Cl2O2W (space group Pmc21, no. 26); HSE06; calculated Eg (direct): 3.32 eV [observed: Cl2O2W (Cc): band gap = 2.8 eV (UV-vis diffuse reflectance)]
CuSb3Ti5 (space group P63/mcm, no. 193); r²SCAN; V/N: 17.5 Å3/atom
Br6Na3Y (space group P21/c, no. 14); r²SCAN; formation energy per atom: -1.94 eV atom⁻¹
CaBe(CO3)2 (space group C2221); HSE06; total magnetic moment per atom: 0.00 μB per atom
I5Mg2SbSe (space group Cm, no. 8); rev-vdW-DF2; mass density: 4.74 g cm⁻³; energy relative to the most stable decomposition products: 27 meV per atom
Co2Ga3Gd (space group P6/mmm, no. 191); r²SCAN; V/N: 15.6 Å3/atom
BCrO3 (space group Pnma, no. 62); r2SCAN+U; total magnetic moment per atom: 0.00 μB per atom
CoO4Ta (space group I41md, no. 109); HSE06; calculated electronic band gap: 3.46 eV
BaCo2TaO6 (space group P1); r2SCAN+U; V/N: 14.9 Å3/atom
F6Rb2V (space group I4/mmm, no. 139); r2SCAN+U fit to orders; magnon band width W_mag (fit to spin configurations): 0.000 meV; Curie-Weiss temperature from energy mapping: 0.0 K; spin stiffness D (fit to magnetic orderings): 1 meV Å²
AsCl5Mn4 (space group P-1, no. 2); r2SCAN+U+rVV10; mass density: 3.36 g cm⁻³; energy relative to the most stable decomposition products: 40 meV per atom
KNi2P2 (space group C2/m, no. 12); r2SCAN+rVV10; mass density: 3.92 g cm⁻³; energy of cohesion: 4.15 eV atom⁻¹; D(EF): 0.278 per eV per atom
EuAgAs (space group P63/mmc); PBE; mass density: 7.75 g cm⁻³; energy relative to the most stable decomposition products: 21 meV per atom; energy of cohesion: 3.27 eV atom⁻¹; D(EF): 0.23 per eV per atom [observed: density = 7.76 g/cm³ (Ni2In type, single crystal, X-ray density, X-ray diffraction)]
Ti5CuP2 (space group C2); r²SCAN (remark: the magnetic order is undecided); total magnetic moment per atom: 0.10 μB per atom
CoF3 (space group C2221, no. 20); r2SCAN+U; formation energy per atom: -2.12 eV atom⁻¹ [observed: CoF3 (hexagonal, R-3c): formation enthalpy = -789.9 kJ/mol (298 K)]
FeIK2O6 (space group P-31c, no. 163); r2SCAN+U; mass density: 4.05 g cm⁻³; energy relative to the most stable decomposition products: 7 meV per atom
LiFe2F6 (space group P321); HSE06; largest atom-resolved magnetic moment: 4.10 Bohr magnetons; net magnetization: 0.63 T; min(E_non-FM) − EFM: -19 meV per magnetic atom
Mn(HCO2)2 (space group P21/c, no. 14); r2SCAN+U+rVV10; calculated Eg (direct): 3.56 eV
beta-B2CaH8 (space group P42/m, no. 84); HSE06; V/N: 9.3 Å3/atom
Er(OH)2Cl (space group P21/m); vdW-DF-cx; mass density: 5.77 g cm⁻³; energy relative to the most stable decomposition products: -41 meV per atom
CsReCl4 (space group C2/c); r2SCAN+rVV10; min(E_non-FM) − EFM: -112 meV per magnetic atom
Be3NiU2 (space group P63/mmc, no. 194); r²SCAN; mass density: 11.47 g cm⁻³; energy relative to the most stable decomposition products: 151 meV per atom; energy of cohesion: 4.54 eV atom⁻¹; D(EF): 0.90 per eV per atom
BaCsF3 (space group Pnma, no. 62); HSE06; formation energy per atom: -3.47 eV atom⁻¹
CeMg8Zn (space group C2/m, no. 12); r²SCAN (remark: the magnetic order is undecided); total magnetic moment per atom: 0.10 μB per atom
AlCmO3 (space group R-3c, no. 167); r²SCAN; mass density: 10.12 g cm⁻³; energy relative to the most stable decomposition products: -36 meV per atom; energy of cohesion: 6.65 eV atom⁻¹
BaSe3 (space group P-421m, no. 113); r²SCAN; mass density: 5.36 g cm⁻³; energy relative to the most stable decomposition products: -20 meV per atom; energy of cohesion: 3.65 eV atom⁻¹ [observed: density = 5.52 g/cm³ (BaS3 type, X-ray powder diffraction)]
BaO7Ta2Tl2 (space group I4/mmm, no. 139); r2SCAN+rVV10; mass density: 9.28 g cm⁻³; energy relative to the most stable decomposition products: -8 meV per atom; energy of cohesion: 6.32 eV atom⁻¹
OPb (space group I4/mmm, no. 139); rev-vdW-DF2; V/N: 27.4 Å3/atom [observed: OPb (P4/nmm): volume = 19.83 Å³/atom (295 K, diffraction)]
HMnNaO (space group I212121, no. 24); r²SCAN; largest atom-resolved magnetic moment: 3.53 Bohr magnetons; net magnetization: 0.00 T; min(E_non-FM) − EFM: -224 meV per magnetic atom
F6HgPdRb2 (space group I4/m, no. 87); r²SCAN; formation energy per atom: -2.14 eV atom⁻¹
RbNaTe (space group P4/nmm); PBE; mass density: 3.41 g cm⁻³; energy relative to the most stable decomposition products: -35 meV per atom; energy of cohesion: 2.43 eV atom⁻¹
La2FeGaO6 (space group Amm2); r²SCAN; formation energy per atom: -2.73 eV atom⁻¹